Simulation summary

| crystal | symmetry | case | measured | functional | remark | result |
|---|---|---|---|---|---|---|
| Ta2ZnGa5 | P-4m2 | spin-orbit: if heavy | - | the Boltzmann equation for a metal (on r²SCAN's electron-phonon coupling, with PBEsol's spin-orbit correction) | - | phonon-limited resistivity at 300 K 17.28 μΩ cm; phonon-limited resistivity at 300 K along the best direction in r2SCAN, with any correction for spin-orbit coupling 15.69 μΩ cm; ratio of the highest to the lowest resistivity by direction in r2SCAN, with any correction for spin-orbit coupling 1.38; mean free path of electrons at 300 K in r2SCAN, with any correction for spin-orbit coupling 17.9 nm; Drude lifetime of the electrons at 300 K in r2SCAN, with any correction for spin-orbit coupling 24.4 fs; resistivity at 300 K of a square wire 8 nm wide in r2SCAN, with any correction for spin-orbit coupling 50.3 μΩ cm |
| Co<sub>4</sub>Ni<sub>4</sub>Cu | I4/mmm | - | - | phonons alone in PBEsol, with the spins held in order, at 300 K | - | phonon-limited resistivity at 300 K 2.38 μΩ cm; phonon-limited mean free path of electrons at 300 K 61.1 nm |
| θ-CuAl<sub>2</sub> | - | spin-orbit: if heavy | resistivity = 6.5 μΩ cm (295 K) | phonons alone in r²SCAN, at 300 K | - | phonon-limited resistivity at 300 K 5.58 μΩ cm; mean free path of electrons at 300 K in r2SCAN, with any correction for spin-orbit coupling 15.6 nm |
| Fe<sub>4</sub>Co<sub>4</sub>Al<sub>5</sub>Si<sub>3</sub> | P-43m | spin-orbit: if heavy | - | phonons alone in r²SCAN, at 300 K | - | phonon-limited resistivity at 300 K 2.58 μΩ cm; mean free path of electrons at 300 K in r2SCAN, with any correction for spin-orbit coupling 98.8 nm |
| ScTi<sub>3</sub>B<sub>6</sub> | Amm2 | spin-orbit: if heavy | - | phonons alone in r²SCAN, at 300 K | - | phonon-limited resistivity at 300 K 18.01 μΩ cm; mean free path of electrons at 300 K in r2SCAN, with any correction for spin-orbit coupling 8.3 nm |
| VFe<sub>9</sub>Co<sub>2</sub>Si<sub>4</sub> | R-3m | - | - | phonons alone in PBEsol, with the spins held in order, at 300 K | - | phonon-limited resistivity at 300 K 21.72 μΩ cm; phonon-limited mean free path of electrons at 300 K 14.6 nm |
| Zr<sub>5</sub>Sn<sub>3</sub>B | P6<sub>3</sub>/mcm | spin-orbit: if heavy | - | the Boltzmann equation for a metal (on r²SCAN's electron-phonon coupling, with PBEsol's spin-orbit correction) | - | phonon-limited resistivity at 300 K 59.82 μΩ cm; phonon-limited resistivity at 300 K along the best direction in r2SCAN, with any correction for spin-orbit coupling 30.07 μΩ cm; ratio of the highest to the lowest resistivity by direction in r2SCAN, with any correction for spin-orbit coupling 3.94; mean free path of electrons at 300 K 4.7 nm; Drude lifetime of the electrons at 300 K in r2SCAN, with any correction for spin-orbit coupling 11.5 fs; resistivity at 300 K of a square wire 8 nm wide in r2SCAN, with any correction for spin-orbit coupling 35.6 μΩ cm |
| Mn<sub>5</sub>FeBi<sub>6</sub> | R-3 | - | - | phonons alone in PBEsol, with the spins held in order, at 300 K | relaxed again to a volume 10% smaller than its try's | phonon-limited resistivity at 300 K 19.74 μΩ cm; phonon-limited mean free path of electrons at 300 K 9.7 nm |
| Zr<sub>2</sub>Mo<sub>3</sub>Al | P6<sub>3</sub>/mmc | spin-orbit: if heavy | - | phonons alone in r²SCAN, at 300 K | - | phonon-limited resistivity at 300 K 30.21 μΩ cm; mean free path of electrons at 300 K 3.7 nm |
| rock salt ThN | Fm-3m | spin-orbit: if heavy | resistivity = 20 μΩ cm (fcc) | the Boltzmann equation for a metal (on r²SCAN's electron-phonon coupling, with PBEsol's spin-orbit correction) | - | phonon-limited resistivity at 300 K 21.92 μΩ cm; phonon-limited resistivity at 300 K along the best direction in r2SCAN, with any correction for spin-orbit coupling 21.92 μΩ cm; ratio of the highest to the lowest resistivity by direction in r2SCAN, with any correction for spin-orbit coupling 1.00; mean free path of electrons at 300 K in r2SCAN, with any correction for spin-orbit coupling 4.4 nm; Drude lifetime of the electrons at 300 K in r2SCAN, with any correction for spin-orbit coupling 4.9 fs; resistivity at 300 K of a square wire 8 nm wide in r2SCAN, with any correction for spin-orbit coupling 31.1 μΩ cm |
| Nb3Mo | Fm-3m | spin-orbit: if heavy | - | phonons alone in r²SCAN, at 300 K | - | phonon-limited resistivity at 300 K 11.73 μΩ cm; mean free path of electrons at 300 K in r2SCAN, with any correction for spin-orbit coupling 4.8 nm |
| In<sub>2</sub>AsTe | R-3m | spin-orbit: if heavy | - | the Boltzmann equation for a metal (on r²SCAN's electron-phonon coupling, with PBEsol's spin-orbit correction) | - | phonon-limited resistivity at 300 K 12.26 μΩ cm; phonon-limited resistivity at 300 K along the best direction in r2SCAN, with any correction for spin-orbit coupling 11.66 μΩ cm; ratio of the highest to the lowest resistivity by direction in r2SCAN, with any correction for spin-orbit coupling 1.17; mean free path of electrons at 300 K in r2SCAN, with any correction for spin-orbit coupling 16.0 nm; Drude lifetime of the electrons at 300 K in r2SCAN, with any correction for spin-orbit coupling 11.8 fs; resistivity at 300 K of a square wire 8 nm wide in r2SCAN, with any correction for spin-orbit coupling 35.2 μΩ cm |
| Zr<sub>4</sub>CN<sub>3</sub> | Pm-3m | spin-orbit: if heavy | - | phonons alone in r²SCAN, at 300 K | - | phonon-limited resistivity at 300 K 15.78 μΩ cm; mean free path of electrons at 300 K in r2SCAN, with any correction for spin-orbit coupling 6.0 nm |
| CoNi<sub>2</sub> | P-3m1 | - | - | phonons alone in PBEsol, with the spins held in order, at 300 K | - | phonon-limited resistivity at 300 K 1.85 μΩ cm; phonon-limited mean free path of electrons at 300 K 70.0 nm |
| Co<sub>2</sub>Ni | Pnma | - | - | phonons alone in PBEsol, with the spins held in order, at 300 K | - | phonon-limited resistivity at 300 K 2.14 μΩ cm; phonon-limited mean free path of electrons at 300 K 68.2 nm |
| Fe<sub>4</sub>Co<sub>3</sub> | I4/mmm | - | - | phonons alone in PBEsol, with the spins held in order, at 300 K | - | phonon-limited resistivity at 300 K 2.54 μΩ cm; phonon-limited mean free path of electrons at 300 K 62.0 nm |
| Gd<sub>2</sub>Mn<sub>2</sub>Ni<sub>5</sub>Cu<sub>3</sub> | P2/m | - | - | phonons alone in PBEsol, with the spins held in order, at 300 K | - | phonon-limited resistivity at 300 K 18.62 μΩ cm; phonon-limited mean free path of electrons at 300 K 11.6 nm |
| Zr<sub>6</sub>BeB<sub>11</sub> | P-62m | spin-orbit: if heavy | - | phonons alone in r²SCAN, at 300 K | - | phonon-limited resistivity at 300 K 7.04 μΩ cm; mean free path of electrons at 300 K in r2SCAN, with any correction for spin-orbit coupling 33.3 nm |
| Ti<sub>5</sub>Ga<sub>2</sub>C<sub>3</sub> | R-3m | spin-orbit: if heavy | - | phonons alone in r²SCAN, at 300 K | - | phonon-limited resistivity at 300 K 18.41 μΩ cm; mean free path of electrons at 300 K in r2SCAN, with any correction for spin-orbit coupling 10.2 nm |
| Zr<sub>8</sub>Al<sub>4</sub>C<sub>11</sub> | R-3m | spin-orbit: if heavy | - | phonons alone in r²SCAN, at 300 K | - | phonon-limited resistivity at 300 K 33.82 μΩ cm; mean free path of electrons at 300 K in r2SCAN, with any correction for spin-orbit coupling 14.7 nm |
| C15 Laves phase BaPd2 | Fd-3m | spin-orbit: if heavy | - | phonons alone in r²SCAN, at 300 K | - | phonon-limited resistivity at 300 K 37.28 μΩ cm; mean free path of electrons at 300 K in r2SCAN, with any correction for spin-orbit coupling 22.8 nm |
| Co<sub>3</sub>Ge<sub>2</sub>Si | P-6 | spin-orbit: if heavy | - | phonons alone in r²SCAN, at 300 K | - | phonon-limited resistivity at 300 K 7.12 μΩ cm; mean free path of electrons at 300 K in r2SCAN, with any correction for spin-orbit coupling 15.9 nm |
| Lu<sub>3</sub>CdO | Pm-3m | spin-orbit: if heavy | - | the Boltzmann equation for a metal (on r²SCAN's electron-phonon coupling, with PBEsol's spin-orbit correction) | - | phonon-limited resistivity at 300 K 27.79 μΩ cm; phonon-limited resistivity at 300 K along the best direction in r2SCAN, with any correction for spin-orbit coupling 27.79 μΩ cm; ratio of the highest to the lowest resistivity by direction in r2SCAN, with any correction for spin-orbit coupling 1.00; mean free path of electrons at 300 K in r2SCAN, with any correction for spin-orbit coupling 8.8 nm; Drude lifetime of the electrons at 300 K in r2SCAN, with any correction for spin-orbit coupling 16.8 fs; resistivity at 300 K of a square wire 8 nm wide in r2SCAN, with any correction for spin-orbit coupling 44.4 μΩ cm |
| ScHfB<sub>4</sub> | P6/mmm | spin-orbit: if heavy | - | the Boltzmann equation for a metal (on r²SCAN's electron-phonon coupling, with PBEsol's spin-orbit correction) | - | phonon-limited resistivity at 300 K 7.49 μΩ cm; phonon-limited resistivity at 300 K along the best direction in r2SCAN, with any correction for spin-orbit coupling 7.23 μΩ cm; ratio of the highest to the lowest resistivity by direction in r2SCAN, with any correction for spin-orbit coupling 1.12; mean free path of electrons at 300 K in r2SCAN, with any correction for spin-orbit coupling 17.7 nm; Drude lifetime of the electrons at 300 K in r2SCAN, with any correction for spin-orbit coupling 21.6 fs; resistivity at 300 K of a square wire 8 nm wide in r2SCAN, with any correction for spin-orbit coupling 19.5 μΩ cm |